DFT results

silver chloride (AgCl) (P63/mmc, #194) by r2SCAN meta-GGA → maximum zone-center phonon frequency without the nonanalytic correction 193 cm⁻¹, fraction of the total IR intensity in the strongest line 65 %, I_IR of the most intense line 141 km/mol per formula unit, total IR intensity per unit volume 5.03 km/mol per Å³, frequency of the most intense IR-active mode 119 cm⁻¹ [lab value: AgCl (Fm-3m): highest zone-centre phonon 119 cm⁻¹ (25 K, far-infrared reflection)]
La3Lu5Pd4 (Pm, #6) by r2SCAN meta-GGA → maximum zone-center phonon frequency without the nonanalytic correction 139 cm⁻¹, frequency of the lowest-lying optical mode 40 cm⁻¹, frequency of La vibrating in phase with its periodic images 93 cm⁻¹